Computed values

DFT-r2SCAN run on tetragonal Co₂NiAl₃ [P4/mmm] finished: largest magnetic moment from the spin density integrated over an atomic sphere = 0.76 μB
DFT-HSE06 run on PbSb2O6-type strontium metaantimonate [P3̄1m] finished: calculated energy gap = 4.83 eV [experimental value: band gap 5.0 eV (powder, optical)]
DFT-r2SCAN run on tetragonal NbIn [I4/mmm] finished: DOS at EF = 0.74 per eV per atom
DFT-r2SCAN run on tetragonal Sr₂NiZn₇ [P4̄m2] finished: imaginary part of the interband dielectric function at 0.5 eV = 76, imaginary part of the interband dielectric function at 0.75 eV = 48, imaginary part of the interband dielectric function at 1 eV = 35, imaginary part of the interband dielectric function at 1.25 eV = 26, imaginary part of the interband dielectric function at 1.5 eV = 23, imaginary part of the interband dielectric function at 2 eV = 13
DFT-r2SCAN run on Ra2Eu(BO3)2 [C2/m] finished: Eu atomic magnetic moment μ(Eu) = 6.70 μB
DFT-r2SCAN run on C15 GdNi₂ finished: formation energy = -0.33 eV atom⁻¹
r2SCAN+rVV10 shifted to the HSE06 gap run on triclinic C₁₉H₃₀I₂N₅Rh [P1] finished: n(0) = 1.79, optical permittivity ε_opt = 3.19, real refractive index (589 nm) = 1.83, double refraction at long wavelengths = 0.066, birefringence value (Δn) at λ = 589 nm = 0.066, Abbe number = 27
DFT-r2SCAN run on LiMgPtSb [F-43m] finished: compression modulus = 94 GPa
DFT-r2SCAN run on tetragonal K₂AuPuO₆ [I4/mmm] finished: mh (∥ ab) = 0.74 m_0
r2SCAN+U run on orthorhombic ZnNiVO(PO₄)₂ [Pnma] finished: CBM effective mass = 8.50 m_0
DFT-r2SCAN run on ZrAu2Zn2 [Cmcm] finished: DOS at EF = 0.30 per eV per atom
r2SCAN+rVV10 run on cubic Rb₂KAsBr₆ [Fm3̄m] finished: nearest-neighbour bond length d(As–Br) = 2.63 Å, nearest-neighbour bond length d(K–Br) = 3.03 Å, nearest-neighbour bond length d(Rb–Br) = 4.00 Å
r2SCAN+rVV10 run on monoclinic C₁₄H₈Mn₂N₂O₁₀ [P2₁/c] finished: compression modulus = 27 GPa
DFT-HSE06 run on trigonal AcScMoO₆ [P312] finished: calculated min. direct gap = 3.87 eV, calculated Eg (with SOC) = 3.81 eV, calculated lowest direct bandgap including spin-orbit interaction = 3.81 eV
DFT-r2SCAN run on monoclinic PuH₂CP₂O₆ [C2/m] finished: energy above the convex hull = 67 meV/atom, E_coh per atom = 5.34 eV atom⁻¹, D_calc = 4.92 g/cm^3, formation energy per atom including spin-orbit coupling = -2.069 eV atom⁻¹
DFT-r2SCAN run on tetragonal YHfGa₆ [P4/mmm] finished: average interband ε₂ between 800 and 2500 nm = 46